Within GGA-PBE, TaNbO5 (P-1, No. 2) is found to have a calculated direct gap E_g^dir of 2.92 eV.
Within r²SCAN, YIrGe2Si (I4mm, No. 107) (NSP calculation) is found to have a volumetric mass density of 8.23 g/cm3, an atomization energy per atom of 5.40 eV/atom and a density of states at the Fermi level of 0.26 per eV per atom.
Within r²SCAN, HgSiO2 (P6/mmm, No. 191) is found to have a volumetric mass density of 5.64 g/cm3, a decomposition energy (negative if stable) of 56 meV atom⁻¹, an atomization energy per atom of 4.91 eV/atom and a density of states at the Fermi level of 0.01 per eV per atom.
Cd(OH)2 (Imm2) was studied in r²SCAN+D4, where its cell volume per atom equals 10.1 A^3/atom. Measurements on Cd(OH)2 (Cm) find a volume of 9.85 Å³/atom (diffraction).
La2NiVO6 (P-1, No. 2) was studied in r²SCAN+U, where its net spin moment equals 0.00 Bohr magnetons per atom.
Within GGA-PBE, antiperovskite Cr3SnN is found to have a calculated E_gap of 0.00 eV.
Within r²SCAN+rVV10, Cu3Nb4S8 (P2/m) is found to have a formation energy from the elements of -1.01 eV/atom.
Within r²SCAN, Th7Co3 (P63mc, No. 186) is found to have a volumetric mass density of 11.84 g/cm3, a decomposition energy (negative if stable) of -10 meV atom⁻¹, an atomization energy per atom of 5.72 eV/atom and a density of states at the Fermi level of 1.11 per eV per atom.
Within r²SCAN, AgCo2SeCl3 (R-3m) (remark: the magnetic order is undecided) is found to have a net spin moment of 0.00 Bohr magnetons per atom.
Within r²SCAN, CaMg2(SO4)3 (P63/m, No. 176) is found to have a volumetric mass density of 2.83 g/cm3, a decomposition energy (negative if stable) of 6 meV atom⁻¹ and an atomization energy per atom of 4.90 eV/atom.
Within HSE, LaOI (lanthanum oxyiodide) (P4/nmm, No. 129) is found to have a calculated E_gap of 4.59 eV. In the lab, it shows a band gap of 4.82 eV (powder, diffuse reflectance).
Within r²SCAN+U, CdBeCrF4 (P4/n, No. 85) is found to have a maximum atomic magnetic moment μ_max of 2.92 Bohr magnetons, a volume magnetization μ_0M of 0.00 T and a ferromagnetic stabilization energy relative to the lowest competing magnetic order of -95 meV per magnetic atom.
LuHfSn4 (I41md, No. 109) was studied in r²SCAN, where its formation energy from the elements equals -0.36 eV/atom.
Tl2Cu2HfSe4 (C2/m, No. 12) was studied in r²SCAN+rVV10, where its volumetric mass density equals 8.37 g/cm3 and its atomization energy per atom equals 4.14 eV/atom.
Within PBE0, Pb2ZnF6 (I4/mmm) is found to have a calculated E_gap of 6.16 eV.
Within rev-vdW-DF2, SrMoCl4 (P4/mmm, No. 123) is found to have a volumetric mass density of 3.31 g/cm3.
Within r²SCAN, Ag3Al (Pm-3m, No. 221) is found to have a net spin moment of 0.00 Bohr magnetons per atom.
Cr2TaNbO8 (Imm2, No. 44) was studied in r²SCAN, where its volumetric mass density equals 6.44 g/cm3, its decomposition energy (negative if stable) equals 4 meV atom⁻¹ and its atomization energy per atom equals 6.44 eV/atom.
Hf2Si2PSe (P4/nmm) was studied in r²SCAN, where its volumetric mass density equals 8.04 g/cm3, its decomposition energy (negative if stable) equals 64 meV atom⁻¹, its atomization energy per atom equals 5.63 eV/atom and its density of states at the Fermi level equals 0.23 per eV per atom.
Within HSE, Ca3BN3 (P4/mmm, No. 123) is found to have a cell volume per atom of 14.7 A^3/atom. In experiments on it, the volume is 14.78 Å³/atom (diffraction).
Within r²SCAN+U, CoRuCl6 (C2) is found to have a volumetric mass density of 3.14 g/cm3 and a decomposition energy (negative if stable) of 5 meV atom⁻¹.
Within r²SCAN, TlCuMgSe2 (I-4m2, No. 119) is found to have a net spin moment of 0.00 Bohr magnetons per atom.
Cr2Mn2Ge2N (I-4m2, No. 119) was studied in r²SCAN+rVV10, where its maximum atomic magnetic moment μ_max equals 3.51 Bohr magnetons, its volume magnetization μ_0M equals 0.00 T, its absolute spin polarisation at the Fermi level equals 0.0 % and its ferromagnetic stabilization energy relative to the lowest competing magnetic order equals -115 meV per magnetic atom.
LiYZr2O6 (Pmn21, No. 31) was studied in r²SCAN, where its calculated E_gap equals 4.35 eV.